First-principles data

Task: estimate the HSE06 result for the beryllium gold tin sulfide BeAu2SnS4 (I-4, No. 82) (lattice fixed to that of BeAg2SnS4).
Answer: calculated band-gap energy 0.93 eV

Task: estimate the r2SCAN+SOC result for the silver scandium selenide AgScSe2 (I-42d, No. 122) (lattice fixed to that of AgInSe2).
Answer: calculated band-gap energy 1.92 eV

Task: estimate the DD-PBE0 result for geikielite (MgTiO3) (R-3, No. 148) (uniaxial strain ∥ [1-100]: -1.2%).
Answer: calculated band-gap energy 5.79 eV
As measured, unstrained MgTiO3 (geikielite, R-3) has a band gap of 3.7 eV.

Task: estimate the r²SCAN result for Nb3HfCN3 (I4mm).
Answer: calculated band-gap energy 0.00 eV

Q: What does HSE06+D3 give for Zr3S2Se4 (R3) (+1% uniaxial strain along [0001])?
A: The calculated band-gap energy is 1.23 eV.

Q: What does r2SCAN+D3(BJ) give for Al4Te4BrClI2 (P1, No. 1)?
A: The calculated band-gap energy is 2.21 eV.

Q: What does HSE06 give for MoPtZn (P4mm)?
A: The calculated band-gap energy is 0.00 eV.

Q: What does AM05 give for intermetallic Sc2ZnAl (P4/mmm, No. 123) (+3% biaxial strain parallel to (110), zero out-of-plane strain)?
A: The calculated band-gap energy is 0.00 eV.

Q: What does PBEsol give for HfTaPt4 (Pmmm)?
A: The calculated band-gap energy is 0.00 eV.

Q: What does GW (G0W0@HSE06) give for Sb2O3 (P21/c, No. 14) ((010) plane strained biaxially by -1.2%)?
A: The calculated band-gap energy is 3.71 eV.
Experimentally, unstrained Sb2O3 (phase not stated) has a band gap of 4.2 eV.

Q: What does B1WC give for the magnesium zinc oxide MgZn2O3 (I4/mmm, No. 139) ((001) plane strained biaxially by +1.6%)?
A: The calculated band-gap energy is 3.00 eV.
Experiment gives MgZn2O3 (alloy, P63mc) a band gap of 3.99 eV (film, optical transmission).

Task: estimate the LDA result for the titanium indium oxide Ti6In2O (P4/mmm, No. 123).
Answer: calculated band-gap energy 0.00 eV